| Compound | Space group | Case | Method | Remark | Result | observed |
|---|---|---|---|---|---|---|
| B2 FeCo | Pm-3m | - | r2SCAN meta-GGA | - | E_form -0.23 eV/atom | - |
| orthorhombic titanium digermanide (TiGe2) | Immm | - | DFT (PBE) | - | E_form -0.27 eV/atom | - |
| orthorhombic GeHf2O6 | C222 | - | MACE-MPA-0+D3(BJ) (machine-learned potential) | - | E_form -2.85 eV/atom | - |
| NbSnS2Se2 | - | two-dimensional structure | rSCAN | doubtful | work function Φ 5.35 eV | - |
| rutile germanium dioxide | - | +3% shear deformation between [110] and [001] | HSEsol | - | theoretical E_gap 3.04 eV | unstrained GeO2 (rutile, P42/mnm): band gap 4.6 eV |
| L10 iron platinum | - | (001) plane strained biaxially by +1% | DFT-LDA | - | unit-cell edge length a 2.687 angstrom; cell parameter along the c axis 3.654 angstrom; mass density 15.80 g/cm3; mean NN distance 2.636 angstrom; min. Fe–1NN distance 2.636 angstrom; longest Fe bond length in the first coordination shell 2.687 angstrom | unstrained FePt (P4/mmm): a = 2.724, c = 3.72 Å (X-ray diffraction); unstrained FePt (tetraferroplatinum, tetragonal, P4/mmm): density 15.16 g/cm³ |
| Au3CuSn4 | P2/m | - | PET-MAD-S 1.6 (machine-learned potential) | - | softest optical mode frequency at q = 0 (negative if unstable) 36.88 1/cm | - |
| hexagonal cesium antimonide (Cs3Sb) | P6_3/mmc | - | r2SCAN meta-GGA | - | mass density 4.141 g/cm3; mean NN distance 3.901 angstrom; cell parameter along the c axis 6.364 angstrom; avg. NN distance at the Sb site (6 neighbors) 3.901 angstrom | Cs3Sb (phase not stated): density 4.54 g/cm³ (X-ray density) |